Computed values

In the lab, GeTe (Fm-3m) shows a volume of 26.81 Å³/atom (diffraction). r²SCAN+D4 gives germanium telluride (GeTe) (space group #62) an average volume per atom of 28.2 A^3/atom.